Simulation summary

tetragonal zircon bismuth vanadate [I41/amd], Y_Bi, 1 of 6 replaced / DFT-LDA / calculated widest gap near the Fermi level 2.471 eV / calculated gap between filled and empty levels 2.471 eV
Ca3SiO [Imma], Hf_Ca (10-fold site), 1 of 18 replaced / HISS / calculated widest gap near the Fermi level 0.421 eV / calculated gap between filled and empty levels 0.000 eV [experiment: undoped Ca3SiO (Imma): band gap 0.87 eV (powder, diffuse reflectance)]
β′-molybdenum trioxide, Co_Mo (site 1 of 2), 1 of 8 replaced / HSE06 hybrid DFT / calculated widest gap near the Fermi level 2.135 eV / calculated gap between filled and empty levels 2.135 eV / net spin moment of the cell 3 μB / largest spin moment on one atom 0.723 μB [experiment: undoped MoO3 (Pnma): band gap 2.8 eV (powder, diffuse reflectance)]
Cs2Li2TiO4 [P-1], V_O^{×} (site 3 of 4), 36 atoms/cell / DFT (PBEsol) / calculated widest gap near the Fermi level 2.370 eV / calculated gap between filled and empty levels 1.405 eV
zirconium triiodide (ZrI3) [P-31m], N_i^{×}, 24 atoms/cell / HSE06+D3(BJ) / calculated widest gap near the Fermi level 0.790 eV / calculated gap between filled and empty levels 0.790 eV / net spin moment of the cell 1 μB / largest spin moment on one atom 0.298 μB
Mg6SSe5 [C2/m] / HLE17 / calculated widest gap near the Fermi level 2.643 eV / calculated gap between filled and empty levels 2.643 eV
Pb4Sn3S5Se2 [Cm], Pb_Sn^{×} (site 3 of 3), 42 atoms/cell / HISS / calculated widest gap near the Fermi level 0.463 eV / calculated gap between filled and empty levels 0.463 eV
CdZn2STe2 [P3m1], Te_S^{×}, 24 atoms/cell / BLYP+D3(BJ) / calculated widest gap near the Fermi level 0.988 eV / calculated gap between filled and empty levels 0.988 eV
ordered CuGa0.5Al0.5O2 [Pmma], Cu_Ga^{×}, 32 atoms/cell / M08-HX (remark: doubtful) / calculated widest gap near the Fermi level 3.256 eV / calculated gap between filled and empty levels 3.256 eV [experiment: undoped CuGa0.5Al0.5O2 (alloy, R-3m): band gap 2.84 eV (optical absorption)]
BaB2GeO6 [R-3], Al_B, dopant: Al, 7.14% / HSE12 (remark: doubtful: the cell isn't fully relaxed) / calculated widest gap near the Fermi level 6.636 eV / calculated gap between filled and empty levels 6.636 eV
InGeI3 [Cmcm], V_In^{×}, 30 atoms/cell / HSE06 hybrid DFT / calculated widest gap near the Fermi level 2.062 eV / calculated gap between filled and empty levels 0.000 eV
BaAgAuS2 [C2/m] / HSE06 hybrid DFT / calculated widest gap near the Fermi level 1.593 eV / calculated gap between filled and empty levels 1.593 eV
NaZnSeH [R-3m] / HSE06 hybrid DFT / calculated widest gap near the Fermi level 3.238 eV / calculated gap between filled and empty levels 3.238 eV
ordered ZnS0.125Se0.875 [P3m1], P_Se (site 3 of 7), 1 of 21 replaced / DFT (PBEsol) / calculated widest gap near the Fermi level 1.140 eV / calculated gap between filled and empty levels 0.000 eV
Li2YScSe4 [P2/m] / optB88-vdW / calculated widest gap near the Fermi level 1.356 eV / calculated gap between filled and empty levels 1.356 eV
NaScP2S6 [Fdd2], Ge substituting for P, 12.5% Ge / GW (G₀W₀@r²SCAN) / calculated widest gap near the Fermi level 2.957 eV / calculated gap between filled and empty levels 1.150 eV
KNaMg2P2 [P4mm], neutral P vacancy (site 2 of 2), 24-atom cell / HISS (remark: doubtful: the k-mesh, or the interpolation on it, may be too coarse) / calculated widest gap near the Fermi level 1.089 eV / net spin moment of the cell 0.250 μB / largest spin moment on one atom 0.051 μB
Ga2Al2P3As [C2], neutral P-on-As antisite, 32-atom cell / r2SCAN meta-GGA / calculated widest gap near the Fermi level 1.760 eV / calculated gap between filled and empty levels 1.760 eV
Mg2SnZnO4 [Pmm2], Cu_Zn, 1 of 4 replaced / HSE06+D3(BJ) (remark: doubtful) / calculated widest gap near the Fermi level 0.679 eV
Au3TaSe4 [P-43m], vanadium on the Ta site, 1 of 4 replaced / HSE06 hybrid DFT / calculated widest gap near the Fermi level 1.281 eV / calculated gap between filled and empty levels 1.281 eV
KNaTeBr6 [P312], neutral Br interstitial, 27-atom cell / TASK / calculated widest gap near the Fermi level 1.476 eV / calculated gap between filled and empty levels 1.079 eV
ordered Hg0.6Zn0.4S [Cm], Hg_Zn^{×} (site 1 of 2), 30 atoms/cell / HSE12s / calculated widest gap near the Fermi level 1.049 eV / calculated gap between filled and empty levels 1.049 eV
delafossite copper gallium oxide [R-3m] / TASK / calculated widest gap near the Fermi level 1.800 eV / calculated gap between filled and empty levels 1.800 eV [experiment: band gap 2.55 eV (powder, optical absorption)]
Zn6S5Se [P1] / DFT (PBEsol) / calculated widest gap near the Fermi level 1.563 eV / calculated gap between filled and empty levels 1.563 eV
Li2Ba2SbBi [P-6m2], Zn_Li (next to 3 Bi), 1 of 8 replaced / HSE06 hybrid DFT / calculated widest gap near the Fermi level 0.606 eV / calculated gap between filled and empty levels 0.000 eV
chalcopyrite CdGeP2 [I-42d], As substituting for Ge, 1 in 8 / DFT (PBEsol) / calculated widest gap near the Fermi level 0.453 eV / calculated gap between filled and empty levels 0.000 eV [experiment: undoped CdGeP2 (I-42d): band gap 1.8 eV]
Mg2Cd3HgS6 [Cm], Hg_Mg^{×} (site 2 of 2), 36 atoms/cell / DFT (PBEsol) / calculated widest gap near the Fermi level 1.115 eV / calculated gap between filled and empty levels 1.115 eV
ordered Cd0.8Zn0.2S0.8Se0.2 [Cm], Se_Cd^{×} (site 3 of 4), 30 atoms/cell / TPSSh / calculated widest gap near the Fermi level 1.679 eV / calculated gap between filled and empty levels 1.679 eV
HfSn4S6Se4 [P3m1] / HISS+SOC / calculated widest gap near the Fermi level 1.070 eV / calculated gap between filled and empty levels 1.070 eV
MgCd2S2Se [Cm], Mg_i^{×}, 36 atoms/cell / DD-r²SCANH / calculated widest gap near the Fermi level 1.351 eV / calculated gap between filled and empty levels 1.302 eV
VIn2AlO6 [R3], v_In^{×} (site 2 of 2), 40 atoms/cell / HSE06 hybrid DFT / calculated widest gap near the Fermi level 2.337 eV / calculated gap between filled and empty levels 2.337 eV / net spin moment of the cell 5 μB / largest spin moment on one atom 1.663 μB
In2Te3 [Cm] / HSE06 hybrid DFT / calculated widest gap near the Fermi level 0.903 eV / calculated gap between filled and empty levels 0.903 eV [experiment: In2Te3 (α, F-43m): band gap 1.2 eV (0 K)]